Calculated properties

HSE06 hybrid DFT predicts that CsNa2SbSe4 (No. 121) has a volume per atom of 34.4 Å³/atom.

DFT (PBEsol) predicts that Mg3BeN2O (P4/mmm) (remark: doubtful) has a hole conductivity effective mass (directional harmonic mean) of 1.198 m₀.

HSE06 hybrid DFT predicts that MgMoN2 (R-3m) (remark: without LO-TO splitting) has a top zone-centre optical mode of 714 cm⁻¹.

r2SCAN meta-GGA gives PbSi6C3Ge4 (No. 44) a ΔHf of 0.35 eV per atom.

PET-OMat-S (machine-learned potential) gives Co4P6N12O (No. 217) (remark: not the ground state) a Hill-averaged shear modulus GH of 76.38 GPa, a Hill-averaged Young's modulus of 196.0 GPa, a single-crystal elastic constant C11 of 231.5 GPa, a single-crystal elastic constant C12 of 110.5 GPa, a single-crystal elastic constant C44 of 89.24 GPa and a Poisson's ratio (Hill) of 0.283.

DFT (PBEsol) gives LaInCaTe3 (No. 63) a volume per atom of 36.1 Å³/atom.

r2SCAN meta-GGA predicts that MnSb2O6 (No. 162) has a largest local spin magnetic moment μ_spin of 4.591 μB. As measured, MnSb2O6 (P321) has an ordered moment of 4.6 μB (for Mn, at 2.6 K, by neutron diffraction, on a powder).

TPSS predicts that Rb3ClBr2 (No. 164) (remark: doubtful) has a hole conductivity effective mass (directional harmonic mean) of 2.081 m₀.

AM05 predicts that 2H-CuCrO2 (spins up-up-down-down) has a largest local spin magnetic moment μ_spin of 2.795 μB and an E − E(FM start) of -1.557 meV per Cr atom. As measured, CuCrO2 (R-3m) has an ordered moment of 2.8 μB (for Cr, give or take 0.2, the largest moment of an elliptical helix, at 5 K, by neutron diffraction, on a single crystal).

DFT (PBEsol) gives Zn7Cu (No. 69) (-4.5% biaxial strain in the (010) plane) an elastic strain energy of 28.94 meV per atom and a mean in-plane stress (negative in compression) of -8.981 GPa.

PET-MAD-S 1.6 (machine-learned potential) predicts that Rb2CdGeSe4 (No. 82) has a volume per atom of 32.3 Å³/atom.

LAK predicts that ordered Sc0.2Al0.8N (No. 71) has a me* of 0.57 m₀.

DFT-LDA gives Cd3STe2 (No. 44) (-2% biaxial strain in the (001) plane) an elastic strain energy of 3.635 meV per atom and a mean in-plane stress (negative in compression) of -0.973 GPa.

PET-OMat-S (machine-learned potential) gives CrMoO3 (No. 167) a volume per atom of 11.9 Å³/atom.

r2SCAN+D3(BJ) gives AsSF (No. 4) a computed min. direct gap of 2.587 eV.

LAK gives Mg4Sb2N (No. 139) a volume per atom of 19.6 Å³/atom.

HSE06 hybrid DFT gives AlB2N3 (No. 186) a computed electronic band gap of 5.24 eV.

WC predicts that CaMg5Se6 (No. 12) (+0.8% biaxial strain in the (100) plane) has a me* of 0.34 m₀.

HSE06 hybrid DFT gives BTe (Fmm2) a computed electronic band gap of 1.97 eV.

r2SCAN meta-GGA predicts that Sr2PbH8 (No. 12) has a volume per atom of 15.3 Å³/atom.

PET-OMat-S (machine-learned potential) gives Ba4PtLi (No. 12) a volume per atom of 51.2 Å³/atom.

DFT-LDA gives beta-cristobalite SiO2 (No. 122) (+2.4% biaxial strain in the (100) plane) a volume per atom of 13.7 Å³/atom. Experimentally, unstrained SiO2 (P3121) has a volume of 12.58 Å³/atom (diffraction).

LDA (VWN) gives RbFeI3 (No. 194) (spins parallel) a computed electronic band gap of 0.00 eV.

TM predicts that Ga2Bi2S5 (No. 164) has a computed electronic band gap of 0.00 eV.